r²SCAN+U gives HfV₃O₉ (Cc) a maximum magnetic moment on an individual atom of 0.68 μB, a saturation magnetic polarisation Js of 0.00 T and an energetic preference for ferromagnetism over the lowest-lying alternative ordering of -1 meV per magnetic atom. r2SCAN meta-GGA predicts that CoRu (Pmma) has an energy gain of noncollinear order over the lowest collinear state of 0.0 meV per magnetic atom, a non-collinear energy gain ΔE at fixed cell and atomic positions of 0.0 meV per magnetic atom, a noncoplanar energy gain ΔE vs. the lowest collinear or coplanar spin arrangement of 0.0 meV per magnetic atom, an energy gain of the lowest magnetic state found (collinear or noncollinear) over the trial's own order of 0.0 meV per magnetic atom, a net magnetic moment per magnetic atom with unconstrained spin directions of 0.00 μB and a μ₀M (noncollinearity allowed) of 0.00 T. r2SCAN meta-GGA predicts that MgPd₆Si₄ (P6̄m2) has a net spin moment of 0.00 Bohr magnetons per atom. r2SCAN meta-GGA predicts that Sc4Ge3 (I-43d) has a net spin moment of 0.00 Bohr magnetons per atom. HSEsol gives SrMg₇Cd₈Te₈Se₈ (P1) a net spin moment of 0.00 Bohr magnetons per atom. r2SCAN meta-GGA gives RhGe₁₅Te₈Se₈ (P1) a bulk elastic modulus of 30 GPa. r2SCAN meta-GGA predicts that kagome CoSn has a net spin moment of 0.00 Bohr magnetons per atom. band alignment (HSE06, as a correction to r²SCAN+rVV10) gives the (110) surface of zinc-blende AlP (F-43m) a height of the HSE06 conduction band edge above the water reduction level at pH 7 of 0.06 eV, an OER driving force of photogenerated holes at pH 7 from HSE06 of 0.93 eV and a lower of the HER and OER driving forces at pH 7 for the most stable facet (HSE06) of 0.06 eV. Measurements on YNiSi3 (Amm2) find a volume of 16.59 Å³/atom (diffraction). r²SCAN, at 300 K with vibrations gives YNiSi₃ (Cmmm) a V(300 K) from r2SCAN with phonon contributions of 16.42 Å³ per atom. As measured, CuGaTe2 (I-42d) has a band gap of 1.23 eV (chalcopyrite). an optimally tuned hybrid with spin-orbit coupling gives chalcopyrite CuGaTe₂ (I4̄2d) a calculated band-gap energy of 1.16 eV. r²SCAN+rVV10 predicts that ScTe₅ (Cmcm) has a ΔHf of -0.54 eV atom⁻¹. r2SCAN meta-GGA gives interstitial Cl in Sc3Zr5N8 (R-3m) (remark: with one N atom pushed out of its site) a lattice volume expansion due to a single chlorine interstitial of 23.5 Å³. r2SCAN meta-GGA gives IrGa₄Al (I4/mcm) a net spin moment of 0.00 Bohr magnetons per atom. r²SCAN+U predicts that Fe₂GaO₂(BO₃) (Pbam) (remark: the magnetic order is undecided) has a maximum magnetic moment on an individual atom of 3.41 μB, a saturation magnetic polarisation Js of 0.53 T and an energetic preference for ferromagnetism over the lowest-lying alternative ordering of -13 meV per magnetic atom. r2SCAN meta-GGA gives La18Mn8GaSb36 (C2) (remark: the magnetic order is undecided) a maximum magnetic moment on an individual atom of 4.13 μB, a saturation magnetic polarisation Js of 0.23 T, an absolute spin polarisation at the Fermi level of 59 % and an energetic preference for ferromagnetism over the lowest-lying alternative ordering of 4 meV per magnetic atom. r²SCAN+rVV10 gives Sr₂Pd₂Sb (311̄) (C2/c) an E_surf of 0.85 J/m^2. r2SCAN meta-GGA gives the (100) surface of RbTlSe3 (P21/c) an E_surf of 0.08 J/m^2. the study of a defect (r²SCAN, against HSE06's band edges) predicts that the Liᵢ defect in Sc₂In₄O₉ (P3̄c1) has a ΔHf of the defect at EF = E_VBM + Eg/2 in its most favorable growth limit of -0.24 eV and an interstitial formation energy at mid-gap (elemental reference) of -2.05 eV. r2SCAN meta-GGA gives CaNbB₄ (P6/mmm) a volume of 10.4 Å³ per atom. HSE06 hybrid DFT predicts that In2GeTe (I-42d) has a HSE06 hole complexity factor of 0.7, a smallest eigenvalue of the HSE06 hole effective mass tensor of 0.37 m₀, a HSE06 hole effective mass along the heaviest direction of 0.43 m₀, a HSE06 minimum direct VB1–VB2 splitting near the VBM of 0.07 eV, an assured hole complexity factor calculated with the HSE06 hybrid functional of 0.7 and an assured HSE06 hole DOS effective mass of 0.30 m₀. r2SCAN meta-GGA gives CsAg₃Cu₄Al₈Te₁₆ (100) (I4̄) an E_surf of 0.37 J/m^2. r2SCAN meta-GGA gives SrRh4As3 (Pnma) a ΔHf of -0.74 eV atom⁻¹. Experimentally, Fe2CoGa (Fm-3m) has a volume of 11.99 Å³/atom (diffraction). r2SCAN meta-GGA gives inverse Heusler Fe₂CoGa a volume of 11.7 Å³ per atom. As measured, Li5Tl2 (R-3m) has a volume of 18.71 Å³/atom (diffraction). r2SCAN meta-GGA gives Li₅Tl₂ (R3̄m) a volume of 18.5 Å³ per atom. r2SCAN meta-GGA gives ZnZrN₂ (110) (Pna2₁) an ionization potential (IP) of 4.65 eV. r²SCAN+rVV10 predicts that MnIn36Te18Se17 (P3m1) has a bulk elastic modulus of 28 GPa. r²SCAN+rVV10 gives the (10-10) surface of Al2CO (P63mc) an EA (semi-local DFT) of 3.10 eV and an ionisation potential from a semi-local functional of 5.00 eV. r2SCAN meta-GGA gives Zr2Ni2As3 (C2/m) a net spin moment of 0.00 Bohr magnetons per atom. In the lab, Y (P63/mmc) shows a cohesive energy of 431 kJ/mol (enthalpy of atomization). In the lab, Y (β, bcc, Im-3m) shows a density of 4.25 g/cm³ (high-temperature phase). r²SCAN+rVV10 predicts that bcc Y (Im3̄m) (without spin polarization) has a ρ of 4.45 g/cm3, a cohesive energy Ec of 4.20 eV atom⁻¹ and a Fermi-level density of states of 2.37 per eV per atom. r2SCAN meta-GGA gives tetragonal SrHfO₃ (I4/mcm) (remark: no self-trapped carrier was found) an electron self-trapping energy of 0.00 eV and a self-trapping energy EST of an electron polaron on a metal or metalloid atom of 0.00 eV. r2SCAN meta-GGA gives rutile-type CoO₂ a ρ of 5.91 g/cm3, a ΔE vs. competing phases of -7 meV atom⁻¹, a cohesive energy Ec of 4.59 eV atom⁻¹ and a Fermi-level density of states of 0.18 per eV per atom. r²SCAN+rVV10 predicts that Cs₂SnAs₂ (Ibam) has a static relative permittivity εr screening a point charge of 9.8.